{"formula": "Ag₂WO₄", "sg": "Pnnm", "xc": "HSE06", "ΔEf [eV/atom]": -1.26, "expt.": "Ag2WO4 (phase not stated): formation enthalpy -221.2 kcal/mol (298 K)"}
{"formula": "AgCuHgZnBr₆", "sg": "C2", "xc": "r²SCAN+rVV10", "ΔEf [eV/atom]": -0.59}
{"formula": "Cd₄Te₃Se", "sg": "P4̄3m", "xc": "r²SCAN+rVV10", "ΔEf [eV/atom]": -0.56}
{"formula": "Zr3B4S", "sg": "R-3m", "xc": "r²SCAN", "ΔEf [eV/atom]": -1.18}
{"formula": "ScSbTe₃", "sg": "R3̄", "xc": "r²SCAN+D4", "ΔEf [eV/atom]": -0.69}
{"formula": "WAl₂C₂", "sg": "P6₃/mmc", "case": "no spin", "xc": "HSE06", "ΔEf [eV/atom]": -0.08}
{"formula": "La₂Ge₂Te", "sg": "R3̄m", "xc": "PBEsol", "ΔEf [eV/atom]": -1.12}
{"formula": "CuPt3O6", "sg": "C2/m", "xc": "r²SCAN+U", "ΔEf [eV/atom]": -0.74}
{"formula": "Sb2Te2S", "sg": "R3m", "xc": "r²SCAN+rVV10", "ΔEf [eV/atom]": -0.14}
{"formula": "DyYNi3P3O", "sg": "P4/nmm", "xc": "r²SCAN", "ΔEf [eV/atom]": -1.55}
{"formula": "1T-PtS₂", "xc": "optB86b-vdW", "ΔEf [eV/atom]": -0.41, "expt.": "formation enthalpy -110 kJ/mol (298 K, thermochemical tables)"}
{"formula": "ErSiS", "sg": "P3m1", "xc": "r²SCAN", "ΔEf [eV/atom]": -1.41}
{"formula": "ilmenite-type LiTaO₃", "xc": "PBE0", "ΔEf [eV/atom]": -2.77, "expt.": "LiTaO3 (hexagonal, R3c): formation enthalpy -1419.2 kJ/mol (298 K)"}
{"formula": "TiNbRu₂", "sg": "Fm3̄m", "xc": "r²SCAN", "ΔEf [eV/atom]": -0.53}
{"formula": "β-GaS", "sg": "P63/mmc", "xc": "r²SCAN+rVV10", "ΔEf [eV/atom]": -0.77, "expt.": "formation enthalpy -194.1 kJ/mol (298 K)"}
{"formula": "ilmenite-type NaNbO3", "sg": "R-3", "xc": "r²SCANh", "ΔEf [eV/atom]": -2.75, "expt.": "NaNbO3 (orthorhombic, Pbcm): formation enthalpy -1287 kJ/mol (298 K)"}
{"formula": "K₂SiS₄", "sg": "C2/c", "xc": "r²SCAN", "ΔEf [eV/atom]": -1.10}
{"formula": "NaMo3Tc3Te3Se3S2", "sg": "R3", "xc": "r²SCAN+rVV10", "ΔEf [eV/atom]": -0.68}
{"formula": "Ba2SrWO6", "sg": "I4/m", "xc": "HSE06", "ΔEf [eV/atom]": -2.78}
{"formula": "Sc₂SbI₂", "sg": "P3̄m1", "xc": "r²SCAN", "ΔEf [eV/atom]": -1.28}
{"formula": "BiNiO3", "sg": "P21/c", "xc": "r²SCAN", "ΔEf [eV/atom]": -1.08}
{"formula": "ScMoC₂", "sg": "P6₃/mmc", "xc": "r²SCAN", "ΔEf [eV/atom]": -0.46}
{"formula": "LaLu₃Te₆", "sg": "C2/m", "xc": "HSE06", "ΔEf [eV/atom]": -1.64}
{"formula": "WOs₂Zn", "sg": "Fm3̄m", "xc": "HSE06", "ΔEf [eV/atom]": -0.02}
{"formula": "MgHf3N4", "sg": "Pm-3m", "xc": "r²SCAN", "ΔEf [eV/atom]": -1.85}
{"formula": "PF3", "sg": "Cm", "xc": "HSE06+D3", "ΔEf [eV/atom]": -2.43}
{"formula": "La₃AlO", "sg": "Pm3̄m", "xc": "r²SCAN+rVV10", "ΔEf [eV/atom]": -1.49}
{"formula": "Y₉CdTaMo₅O₃₂", "sg": "P2", "xc": "PBEsol", "ΔEf [eV/atom]": -2.89}
{"formula": "CdIn₂SnP₄", "sg": "I4̄2m", "xc": "r²SCAN+rVV10", "ΔEf [eV/atom]": -0.26}
{"formula": "NOF₃", "sg": "R3m", "xc": "r²SCAN+rVV10", "ΔEf [eV/atom]": -0.59}
{"formula": "Cs(OF2)(PF6)", "sg": "P21/c", "xc": "r²SCAN+rVV10", "ΔEf [eV/atom]": -2.24}
{"formula": "HfIr6InB", "sg": "F-43m", "xc": "PBEsol", "ΔEf [eV/atom]": -0.47}